Calculated properties

compound  symmetry  system  functional  V/N [Å³/atom]  experiment
SiS2  Pna21  +1.5% biaxial strain in the (001) plane  PBEsol  22.0  unstrained SiS2 (I-42d): volume = 21.34 Å³/atom (diffraction)
MgHgTe2  I-42d  at 3 GPa  AM05  32.2  -
SiGeS4  P21  -  r2SCAN+D3(BJ)  23.6  -
Hg$_2$Zn$_4$SeTe$_5$  P3m1, trigonal  -  r2SCAN  29.8  -
MoRu3Al2  Cmmm  -  PBEsol  13.7  -
ZnGePAs  Cc, monoclinic  -  r2SCAN  21.2  -
MoRu$_5$  P-62m, hexagonal  -  MS0  13.7  -
MoP  P-6m2  -  PBEsol  14.1  volume = 14.35 Å³/atom (diffraction)
BePbSb$_2$  I-42d, tetragonal  (100) plane strained biaxially by +1%  r2SCAN+D3(BJ)  29.2  -
Cu$_2$SnGeAs$_4$  I-4, tetragonal  -  optPBE-vdW  23.8  -
Ta$_3$Pt  Pm-3n, cubic  -  MACE-MPA-0 (machine-learned potential)  17.1  -
B2 VRu  Pm-3m, cubic  -  r2SCAN  13.3  volume = 13.37 Å³/atom (diffraction)